Simulation summary

crystal & symmetry & experiment & method & bulk modulus [GPa] \\
\hline
chromium(III) oxychloride & Pmmn & bulk modulus 29 GPa (orthorhombic FeOCl-type layered ambient phase, single crystal, single-crystal x-ray diffraction in diamond anvil cell) & r2SCAN+rVV10 & 50 \\